O3SrTi (P4mm) by PW91 (remark: doubtful: it includes the strain energy of another functional's geometry) → E − E(R3m) 0.29 meV atom⁻¹
C3N3NbV5 (P3m1) by r2SCAN → near-Fermi-level density of states (DOS, window half-width ≈ 0.4 eV) 0.522 states/eV per atom
Hf3Zr3C2N2 (Pm), -0.8% biaxial strain in the (010) plane by PET-OMAD-S (machine-learned potential) → strain energy per atom 2.251 meV atom⁻¹, average in-plane stress (tensile positive) -3.086 GPa
CoNiO2 (R-3m), (0001) biaxial strain, ε = +2.25% by r2SCAN → mean Fermi speed 3.865 10⁵ m/s, strain energy per atom 9.787 meV atom⁻¹, average in-plane stress (tensile positive) 7.414 GPa
Ga2NCl, sheet by PBE → VBM depth below vacuum 5.72 eV
AlHO2, 2D form, +1.2% in-plane uniaxial strain perpendicular to the shortest lattice vector by HSEsol (remark: doubtful: the run may have ended in a false, metastable or unconverged electronic or spin state) → VBM depth below vacuum 7.03 eV
β-N4Si3 by r2SCAN → me* 0.49 mₑ; vs experimental value: N4Si3 (amorphous): electron mass = 0.5 m_e (film, approximate value)
spinel GeMg2O4, (110) biaxial strain, ε = +1% by PBEsol → strain energy per atom 1.894 meV atom⁻¹, average in-plane stress (tensile positive) 3.417 GPa
AlBi2In3P2 (R3m) by PBEsol → wavenumber of the lowest-lying optical phonon at the Brillouin zone centre (negative if imaginary) 17.29 cm⁻¹
CoCuFePb (F-43m) by PBE (remark: doubtful) → near-Fermi-level density of states (DOS, window half-width ≈ 0.2 eV) 0.426 states/eV per atom, spin polarization near the Fermi level -8.24 %
BiInIr (F-43m) by TPSS → volume per atom 23.4 Å³ per atom
SrYbMg4Sb4 (P2/m) by PBEsol+U (remark: 4f levels left out) → directional harmonic mean hole mass ⟨1/mh*⟩⁻¹ 0.194 mₑ
ordered Sn0.25Ge0.75Se (Cc) by PBE (remark: doubtful: it includes the strain energy of another functional's geometry) → E − E(Pm ordering) -2.039 meV atom⁻¹
Al2PtRh (P4/mmm), (001) biaxial strain, ε = -2.25% by PW91 → near-Fermi-level density of states (DOS, window half-width ≈ 0.2 eV) 0.553 states/eV per atom, mean Fermi speed 4.648 10⁵ m/s, strain energy per atom 9.469 meV atom⁻¹, average in-plane stress (tensile positive) -0.725 GPa
P4Si3 (P31c) by PET-OMat-S (machine-learned potential) (remark: without LO-TO splitting) → highest-frequency Γ mode without LO–TO splitting 513 cm⁻¹; vs experimental value: P4Si3 (P-43m): highest zone-centre phonon = 494 cm⁻¹ (nanostructure, infrared absorption)
H2KNaTe2 (Pm) by LDA+U → directional harmonic mean hole mass ⟨1/mh*⟩⁻¹ 0.578 mₑ